First-principles data

When YTaO4 (P2/c) at ambient pressure is measured, the volume is 12.25 Å³/atom (diffraction). At the BLYP level, M'-yttrium tantalate (P2/c) (at a pressure of 7.5 GPa) shows a volume of 12.3 A^3/atom.

At the r2SCAN+rVV10 level, GeHfO6Sr2 (Fm-3m) shows a volume of 12.2 A^3/atom.

According to CHGNet 0.3.0+D3(BJ) (machine-learned potential), Co2GeSi (P21) (-1% uniaxial strain parallel to [100]) has a volume of 11.2 A^3/atom.

At the PET-MAD-S 1.6 (machine-learned potential) level, Mo2O9Sr3 (R-3c) shows a volume of 13.2 A^3/atom.

According to GGA-PBE, Co2NiSi6 (P-3m1) (ε_biax = -1.2% in the (0001) plane) has a volume of 12.7 A^3/atom.

At the GGA-PBEsol level, LaSi2Zn2 (Imm2) shows a volume of 18.2 A^3/atom.

In experiments on Sn (I41/amd), the volume is 27.05 Å³/atom (diffraction). At the GGA-PBEsol level, beta-tin (I41/amd) shows a volume of 26.8 A^3/atom.

According to PET-OMAD-S (machine-learned potential), YScAuGa (P-43m) (+1.6% biaxial strain in the (001) plane) has a volume of 20.6 A^3/atom.